Calculated properties

- MgCd2ZnSe4 (space group I-42m): HSE06 theoretical minimum direct energy gap 2.19 eV
- monoclinic indium vanadate (space group C2/m): HSE06 theoretical minimum direct energy gap 4.68 eV
- KCdZn2(BO3)2F (space group P-31c): HSE06 theoretical minimum direct energy gap 5.02 eV
- monoclinic Bi2Te2O5(TeO3)2: HSE06 theoretical minimum direct energy gap 4.14 eV
- InSbSe3 (space group Pnma): HSE06+D3 theoretical minimum direct energy gap 1.69 eV, theoretical band gap including spin-orbit coupling 1.42 eV, density ρ 6.16 g/cm3, energy relative to competing phases -12 meV/atom [experiment: band gap = 0.92 eV (optical measurement); InSbSe3 (α, orthorhombic): density = 6.16 g/cm³]
- ordered Cd0.5Zn0.5Se (space group P-4m2): HSE06 theoretical minimum direct energy gap 1.80 eV [experiment: Cd0.5Zn0.5Se (alloy, F-43m): band gap = 2.1 eV (experimental value quoted from Adachi's 2009 compilation)]
- gold(I) oxide (Au2O) (space group Pn-3m), nonmagnetic calculation: HSE06 theoretical minimum direct energy gap 1.10 eV, density ρ 12.81 g/cm3
- LaAgTiO4 (space group P4/nmm): r2SCAN+rVV10 theoretical minimum direct energy gap 2.43 eV
- Cu2ZnSiTe4 (space group I-4): HSE06 theoretical minimum direct energy gap 1.45 eV, theoretical band gap including spin-orbit coupling 1.05 eV [experiment: Cu2ZnSiTe4 (stannite, I-42m): band gap = 1.47 eV (300 K, direct)]
- Cu2BeGeS4 (space group Pmn21), nonmagnetic calculation: r2SCANh theoretical minimum direct energy gap 1.82 eV, density ρ 4.08 g/cm3
- cesium hexafluorohafnate (Cs2HfF6) (space group P-3m1): r²SCAN theoretical minimum direct energy gap 8.29 eV
- HfVN2 (space group P63/mmc): HSE06 theoretical minimum direct energy gap 0.96 eV
- tricalcium tungstate (Ca3WO6) (space group R-3): HSE06 theoretical minimum direct energy gap 4.91 eV
- Cs4BaI6 (space group R-3c): HSE06 theoretical minimum direct energy gap 4.92 eV, theoretical band gap including spin-orbit coupling 4.58 eV
- Zn2InPN4 (space group Pmn21): HSE06 theoretical minimum direct energy gap 2.87 eV, theoretical band gap including spin-orbit coupling 2.86 eV
- orthorhombic BFO: HSE06 theoretical minimum direct energy gap 2.97 eV, density ρ 8.73 g/cm3, energy relative to competing phases 55 meV/atom [experiment: BiFeO3 (R3c): density = 8.31 g/cm³ (polycrystal, pycnometer)]
- CsBiCdTe3 (space group Cmcm): HSE06 theoretical minimum direct energy gap 1.50 eV, theoretical band gap including spin-orbit coupling 0.71 eV
- β-hafnium molybdate (space group C2/c): HSE06 theoretical minimum direct energy gap 4.45 eV
- silver pyrosulfate (Ag2S2O7) (space group P-1): HSE06 theoretical minimum direct energy gap 4.67 eV, theoretical band gap including spin-orbit coupling 4.40 eV
- CsLaCdTe3 (space group Cmcm): HSE06 theoretical minimum direct energy gap 2.45 eV, theoretical band gap including spin-orbit coupling 2.15 eV
- AgAsSe2 (space group R-3m): r2SCANh theoretical minimum direct energy gap 1.27 eV, density ρ 6.62 g/cm3, energy relative to competing phases 98 meV/atom [experiment: AgAsSe2 (rocksalt (B1), Fm-3m): band gap = 0.9 eV]
- Mg3Se2S (space group P-3m1): HSE06 theoretical minimum direct energy gap 3.71 eV, theoretical band gap including spin-orbit coupling 2.66 eV
- ordered BeTe0.75Se0.25 (space group P-4m2): HSE06 theoretical minimum direct energy gap 2.60 eV
- gadolinium ruthenate (Gd2Ru2O7) (space group Fd-3m): HSE06 theoretical minimum direct energy gap 1.77 eV
- Ba5InIr4O18 (space group P1): HSE06 theoretical minimum direct energy gap 1.67 eV
- wolframite-type magnesium tungsten oxide (space group P2/c): HSE06 theoretical minimum direct energy gap 4.94 eV [experiment: band gap = 4.06 eV (wolframite, monoclinic)]
- ordered Zr0.75Ti0.25O2 (space group I-42m): HSE06 theoretical minimum direct energy gap 5.26 eV, theoretical band gap including spin-orbit coupling 5.20 eV, density ρ 5.67 g/cm3, energy relative to competing phases 34 meV/atom
- gallium orthoarsenate (GaAsO4) (space group Cmmm): r²SCAN theoretical minimum direct energy gap 1.58 eV
- K2P3 (space group Fddd): HSE06 theoretical minimum direct energy gap 1.65 eV
- BaSnO3 (space group R-3): HSE06 theoretical minimum direct energy gap 4.88 eV, density ρ 6.27 g/cm3, energy relative to competing phases 88 meV/atom [experiment: BaSnO3 (cubic perovskite, Pm-3m): smallest direct gap = 3.57 eV (single crystal, 300 K, STEM-EELS); BaSnO3 (cubic, Pm-3m): density = 7.24 g/cm³ (298 K)]
- perovskite potassium magnesium trifluoride (space group Pm-3m): HSE06 theoretical minimum direct energy gap 9.76 eV, density ρ 3.11 g/cm3, energy relative to competing phases -18 meV/atom [experiment: density = 3.151 g/cm³ (perovskite, single crystal, 298 K, bulk density)]
- CaBi2Se2F4 (space group I4/mmm): HSE06 theoretical minimum direct energy gap 2.39 eV